Computed values

With LDA, we obtain for AgCu5Cl6 (space group P3m1) (+0.75% uniaxial strain along [11-20]) a lattice constant a of 3.670 Å, a unit-cell edge length c of 19.00 Å, a calculated density of 4.755 g/cm³, an average nearest-neighbor distance of 2.256 Å, a smallest first-neighbour distance of chlorine of 2.221 Å and a longest Cl–X distance (X = first-shell neighbor) of 2.436 Å.
Calculations on MnAuNiIn (space group F4̄3m) with GGA-PBEsol yield a lattice constant a of 6.264 Å, a calculated density of 11.50 g/cm³ and an average nearest-neighbor distance of 2.712 Å.
Calculations on In5P2Sb3 (space group R3m) with GGA-PBEsol yield a lattice constant a of 4.422 Å, a unit-cell edge length c of 54.34 Å, a calculated density of 5.419 g/cm³ and an average nearest-neighbor distance of 2.667 Å.
Calculations on TaW4C5 (space group P-6m2) with GGA-PBEsol yield a lattice constant a of 2.922 Å, a unit-cell edge length c of 14.20 Å, a calculated density of 15.44 g/cm³, an average nearest-neighbor distance of 2.190 Å, a smallest first-neighbour distance of tungsten of 2.169 Å and a longest W–X distance (X = first-shell neighbor) of 2.210 Å.
With GGA-PBEsol, we obtain for InGaNAs (space group Pm) (+1% uniaxial strain along [010]) a lattice constant a of 6.071 Å, a b of 3.697 Å, a unit-cell edge length c of 6.644 Å, a calculated density of 6.091 g/cm³, an average nearest-neighbor distance of 2.145 Å and a smallest first-neighbour distance of gallium of 1.980 Å.
With GGA-PBE, we obtain for 4H-SiC (space group P6₃mc) (-1.5% biaxial strain in the (0001) plane) a lattice constant a of 3.047 Å, a unit-cell edge length c of 10.16 Å, a calculated density of 3.260 g/cm³, an average nearest-neighbor distance of 1.873 Å, a smallest first-neighbour distance of carbon of 1.872 Å and a longest C–X distance (X = first-shell neighbor) of 1.900 Å. Experimentally, unstrained SiC (4H, P63mc) has a = 3.08 Å (may contain about 1 at% Al, X-ray diffraction) and a density of 3.2 g/cm³.
Calculations on zinc-blende MgS (+1.5% uniaxial strain along [111]) with r²SCAN yield a lattice constant a of 5.676 Å, a calculated density of 2.048 g/cm³, an average nearest-neighbor distance of 2.455 Å, a smallest first-neighbour distance of magnesium of 2.455 Å, a longest Mg–X distance (X = first-shell neighbor) of 2.466 Å and an average Poisson strain of -0.402 %. When unstrained MgS (cubic, Fm-3m) is measured, the density is 2.68 g/cm³ (theoretical density). When unstrained MgS (zincblende, F-43m) is measured, a = 5.62 Å.
With LDA, we obtain for SnGe (space group R-3m) a lattice constant a of 4.266 Å, a unit-cell edge length c of 21.25 Å, a calculated density of 5.692 g/cm³ and an average nearest-neighbor distance of 2.588 Å.
Calculations on HfSiO₄ (space group Cmmm) (at 3 GPa) with GGA-PBEsol yield a lattice constant a of 6.296 Å, a b of 6.466 Å, a unit-cell edge length c of 2.932 Å, a calculated density of 7.528 g/cm³ and an average nearest-neighbor distance of 1.837 Å. When HfSiO4 (zircon type (hafnon), I41/amd) at ambient pressure is measured, the density is 6.97 g/cm³ (synthetic).
With GGA-PBEsol, we obtain for Si6Ge3CSn2 (space group P1) (+2% biaxial strain in the (010) plane) a lattice constant a of 6.832 Å, a b of 6.718 Å, a unit-cell edge length c of 6.860 Å, a calculated density of 4.181 g/cm³, an average nearest-neighbor distance of 2.239 Å and a smallest first-neighbour distance of carbon of 1.968 Å.
Calculations on As₄S₄TeSe (space group Imm2) (-3% uniaxial strain along [100]) with r2SCAN+D3(BJ) yield a lattice constant a of 6.106 Å, a b of 6.399 Å, a unit-cell edge length c of 14.04 Å, a calculated density of 3.840 g/cm³, an average nearest-neighbor distance of 2.324 Å and a smallest first-neighbour distance of arsenic of 2.256 Å.
With GGA-PBE, we obtain for WMo (space group Cmmm) (-2% biaxial strain in the (001) plane) a lattice constant a of 3.109 Å, a b of 4.402 Å, a unit-cell edge length c of 13.70 Å, a calculated density of 14.87 g/cm³, an average nearest-neighbor distance of 2.695 Å and a smallest first-neighbour distance of molybdenum of 2.695 Å.
Calculations on Mo₄S₂Se₃Te₃ (space group P3m1) with r2SCAN+rVV10 yield a lattice constant a of 3.354 Å, a unit-cell edge length c of 26.70 Å, a calculated density of 6.816 g/cm³ and an average nearest-neighbor distance of 2.557 Å.
With r²SCAN, we obtain for MnP-type IrSi (at 5 GPa) a lattice constant a of 5.529 Å, a b of 3.201 Å, a unit-cell edge length c of 6.271 Å, a calculated density of 13.18 g/cm³, an average nearest-neighbor distance of 2.399 Å and a smallest first-neighbour distance of silicon of 2.399 Å. In the lab, IrSi (Pnma) at ambient pressure shows a density of 13.1 g/cm³. In the lab, IrSi (Pnma) shows a = 5.558, b = 3.211, c = 6.273 Å (diffraction, on the paper's own axes).
With GGA-PBEsol, we obtain for LaCeO₃ (space group P3m1) a lattice constant a of 3.851 Å, a unit-cell edge length c of 6.005 Å, a calculated density of 7.039 g/cm³, an average nearest-neighbor distance of 2.379 Å, a smallest first-neighbour distance of lanthanum of 2.342 Å and a longest La–X distance (X = first-shell neighbor) of 2.656 Å.
Calculations on In2GaAl3N6 (space group Cm) (+0.75% biaxial strain in the (001) plane) with GGA-PBE yield a lattice constant a of 12.21 Å, a b of 3.298 Å, a unit-cell edge length c of 7.762 Å, a calculated density of 5.104 g/cm³, an average nearest-neighbor distance of 1.959 Å and a smallest first-neighbour distance of indium of 2.120 Å.
With GGA-PBEsol, we obtain for TiVSi (space group R3m) a lattice constant a of 6.879 Å, a unit-cell edge length c of 13.43 Å, a calculated density of 4.593 g/cm³, an average nearest-neighbor distance of 2.419 Å, a smallest first-neighbour distance of titanium of 2.437 Å and a longest Ti–X distance (X = first-shell neighbor) of 2.787 Å.
Calculations on Ti₃Nb₃C₄ (space group P3m1) with LDA yield a lattice constant a of 3.067 Å, a unit-cell edge length c of 15.03 Å, a calculated density of 6.381 g/cm³ and an average nearest-neighbor distance of 2.106 Å.
Calculations on SnSi₂CGe₂ (space group Imm2) (+2.4% uniaxial strain along [010]) with LDA yield a lattice constant a of 3.767 Å, a b of 11.40 Å, a unit-cell edge length c of 5.264 Å, a calculated density of 4.882 g/cm³, an average nearest-neighbor distance of 2.108 Å and a smallest first-neighbour distance of carbon of 1.886 Å.
Calculations on RbPbI₂Br (space group Pmmm) with r²SCAN yield a lattice constant a of 4.569 Å, a b of 5.826 Å, a unit-cell edge length c of 8.472 Å, a calculated density of 4.613 g/cm³, an average nearest-neighbor distance of 3.302 Å and a smallest first-neighbour distance of lead of 2.913 Å.
Calculations on Ga₃As₂Sb (space group I4̄m2) with GGA-PBEsol yield a lattice constant a of 4.120 Å, a unit-cell edge length c of 17.40 Å, a calculated density of 5.406 g/cm³ and an average nearest-neighbor distance of 2.500 Å.
Calculations on CaCeZr₂O₇ (space group Imma) with GGA-PBE yield a lattice constant a of 7.451 Å, a b of 7.600 Å, a unit-cell edge length c of 10.64 Å, a calculated density of 5.234 g/cm³, an average nearest-neighbor distance of 2.142 Å and a smallest first-neighbour distance of cerium of 2.234 Å.
Calculations on Cu₂InAlTe₄ (space group I4̄) with GGA-PBEsol yield a lattice constant a of 6.085 Å, a unit-cell edge length c of 12.15 Å, a calculated density of 5.752 g/cm³, an average nearest-neighbor distance of 2.592 Å, a smallest first-neighbour distance of tellurium of 2.547 Å and a longest Te–X distance (X = first-shell neighbor) of 2.796 Å.
Calculations on NaCuO (space group I4/mmm) (-2.4% biaxial strain in the (001) plane) with GGA-PBE yield a lattice constant a of 8.677 Å, a unit-cell edge length c of 4.822 Å, a calculated density of 3.752 g/cm³, an average nearest-neighbor distance of 1.999 Å, a smallest first-neighbour distance of sodium of 2.331 Å and a longest Na–X distance (X = first-shell neighbor) of 2.420 Å. Experimentally, unstrained NaCuO (I4/mmm) has a = 8.87, c = 4.67 Å (diffraction).
Calculations on AlSb (space group F-43m) with GGA-PBE yield a lattice constant a of 6.224 Å, a calculated density of 4.098 g/cm³ and an average nearest-neighbor distance of 2.695 Å. In the lab, it shows a = 6.136 Å (sphalerite, 298 K) and a density of 4.26 g/cm³ (cubic, 298 K).
With GGA-PBEsol, we obtain for Nb₂CN (space group P3m1) a lattice constant a of 3.257 Å, a unit-cell edge length c of 5.815 Å, a calculated density of 6.583 g/cm³ and an average nearest-neighbor distance of 2.019 Å.
With GGA-PBE, we obtain for Cu₅NiSn₂ (space group Pmm2) (+1.6% uniaxial strain along [010]) a lattice constant a of 4.331 Å, a b of 5.498 Å, a unit-cell edge length c of 4.818 Å, a calculated density of 8.883 g/cm³, an average nearest-neighbor distance of 2.634 Å and a smallest first-neighbour distance of tin of 2.667 Å.
Calculations on La₂ScLuO₆ (space group Pm) with GGA-PBE yield a lattice constant a of 6.162 Å, a b of 3.871 Å, a unit-cell edge length c of 6.215 Å, a calculated density of 6.680 g/cm³, an average nearest-neighbor distance of 2.197 Å and a β (conventional cell) of 95.26 degrees.
With PBE+D3(BJ), we obtain for hexagonal GaS (+0.75% uniaxial strain along [1-100]) a lattice constant a of 3.605 Å, a unit-cell edge length c of 15.39 Å, a calculated density of 3.921 g/cm³, an average nearest-neighbor distance of 2.341 Å, a smallest first-neighbour distance of sulfur of 2.341 Å and a longest S–X distance (X = first-shell neighbor) of 2.346 Å. In the lab, unstrained GaS (hexagonal (lamellar), P63/mmc) shows a density of 3.86 g/cm³. In the lab, unstrained GaS (hexagonal, P63/mmc) shows a = 3.587, c = 15.492 Å.
Calculations on InGaZnO4 (space group R3m) (-1.2% biaxial strain in the (0001) plane) with GGA-PBEsol yield a lattice constant a of 3.278 Å, a unit-cell edge length c of 26.10 Å, a calculated density of 6.440 g/cm³, an average nearest-neighbor distance of 1.980 Å, a smallest first-neighbour distance of zinc of 1.967 Å and a longest Zn–X distance (X = first-shell neighbor) of 1.985 Å. Experimentally, InGaZnO4 (R-3m) has a density of 6.1 g/cm³ (single crystal, epitaxial film, X-ray reflectivity).
With LDA, we obtain for HMnO₂ (space group P2₁/c) (+1.5% uniaxial strain along [100]) a lattice constant a of 5.114 Å, a b of 4.703 Å, a unit-cell edge length c of 5.031 Å, a calculated density of 5.303 g/cm³, an average nearest-neighbor distance of 1.372 Å and a smallest first-neighbour distance of oxygen of 1.165 Å. When unstrained HMnO2 (monoclinic, P21/c) is measured, the density is 4.3 g/cm³ (298 K).
With GGA-PBE, we obtain for Ta₂NbCo₉ (space group P4/mmm) a lattice constant a of 3.632 Å, a unit-cell edge length c of 10.90 Å, a calculated density of 11.38 g/cm³, an average nearest-neighbor distance of 2.567 Å, a smallest first-neighbour distance of niobium of 2.566 Å and a longest Nb–X distance (X = first-shell neighbor) of 2.568 Å.